Computed values

DFT-LDA predicts that Ti₃Cr₂C₂N₃ in No. 107 (under an applied pressure of 8 GPa) has a magnetization M of 0.26 μB per atom.

GFN1-xTB (tight binding) gives Al4As3Sb in R3m (+2% uniaxial strain along [0001], other dimensions held) a strain energy per atom of 3.193 meV per atom and a σ_uniaxial (tensile > 0) of 2.221 GPa.

Stillinger-Weber (force field) predicts that Cd₅Hg₃S₇Te in No. 8 has a softest optical mode frequency at q = 0 (negative if unstable) of 61.20 cm-1.

hybrid DFT (HSE06) predicts that TiMoIr₄Ag₂ in No. 115 has an average volume per atom of 14.8 A^3/atom.

evGW0@PBEsol predicts that InAlAs₂ in No. 156 (with the lattice vectors of GaAlAs₂) has a calculated minimum direct band gap of 1.477 eV.

MGGAC predicts that Ag₃LaGa₂O₆ in No. 12 (uniaxially strained by +2% along [100]) has a hole eff. mass (directional harmonic avg.) of 1.342 m₀.

PET-OMat-S (machine-learned potential) gives LuAgCuAl in No. 216 (remark: without LO-TO splitting) a top zone-centre optical mode of 196 cm-1.

rev-vdW-DF2 predicts that Ge₄SeTe₃ in No. 26 has a hole eff. mass (directional harmonic avg.) of 0.112 m₀.

DFT (r2SCAN) predicts that fluorite calcium fluoride (-3% equibiaxial strain in (110)) has an average volume per atom of 12.9 A^3/atom. Experimentally, unstrained CaF2 (Fm-3m) has a volume of 13.59 Å³/atom (diffraction).

GAM predicts that NdAlSi2 in P-3m1 (+0.8% biaxial strain in the (0001) plane) has a magnetization M of 0.95 μB per atom.

r2SCAN+D3(BJ) predicts that Ti₂HfS₄Se₂ in No. 8 has a mean distance between the hafnium site and the 6 closest atoms of 2.536 Å.

MACE-MPA-0+D3(BJ) (machine-learned potential) gives In₂Br₃I₃ in No. 174 (under an applied pressure of 3 GPa) an average volume per atom of 30.0 A^3/atom.